formula, symmetry, case, functional, remark, result, expt.
CdCrMnO4, C2/c, -, AM05, doubtful: it includes the strain energy of another functional's geometry, ΔE_f -1.60 eV per atom, -
WMn, R-3m, -, SCAN, not the ground state; doubtful: it includes the strain energy of another functional's geometry, ΔE_f 0.46 eV per atom, -
SiGe, P1, at 10 GPa, PBE, -, first-shell Ge bond distance (max.) 2.449 Å; volume change -10.79 %, -
galena (PbS), Fm-3m, at p = 3 GPa, PBE, without LO-TO splitting, highest phonon wavenumber at q = 0 (without LO–TO splitting) 79 1/cm, PbS (Fm-3m) at ambient pressure: highest zone-centre phonon 65 cm⁻¹ (at 300 K)
Sn3GeSi, R3m, -1% biaxial strain in the (0001) plane, GFN1-xTB (tight binding), -, volume per atom 28.8 Å3/atom, -
ScBN2, P3m1, -, rev-vdW-DF2, doubtful, electron effective mass m* 0.93 m₀, -
SnBiSbS4, I-4m2, -, PET-OMAD-S+D3(BJ) (machine-learned potential), -, volume per atom 23.8 Å3/atom, -
W3MoGeSi7, Cm, -1.2% biaxial strain in the (001) plane, PET-MAD-S 1.6 (machine-learned potential), -, volume per atom 13.3 Å3/atom, -
Ga2Al2N3As, Cm, uniaxial strain ε = +1.5% along [001], PET-OMAD-S (machine-learned potential), -, total energy per atom referenced to zero strain 1.715 meV per atom; uniaxial stress (tension positive) 2.701 GPa, -
ZrTe2, -, "sheet, -0.75% biaxial strain in its plane", PBE, -, electronic density of states near the Fermi level (within about 0.2 eV) 0.348 states/eV per atom, -
CsCdBr3, P63/mmc, +5.4% [11-20]/[1-100] shear strain, PBEsol, without LO-TO splitting, highest phonon wavenumber at q = 0 (without LO–TO splitting) 184 1/cm, -
Zr2Ag, I4/mmm, at p = 1.5 GPa, WC, -, electronic density of states near the Fermi level (within about 0.2 eV) 0.665 states/eV per atom; average v_F 4.112 10⁵ m/s, -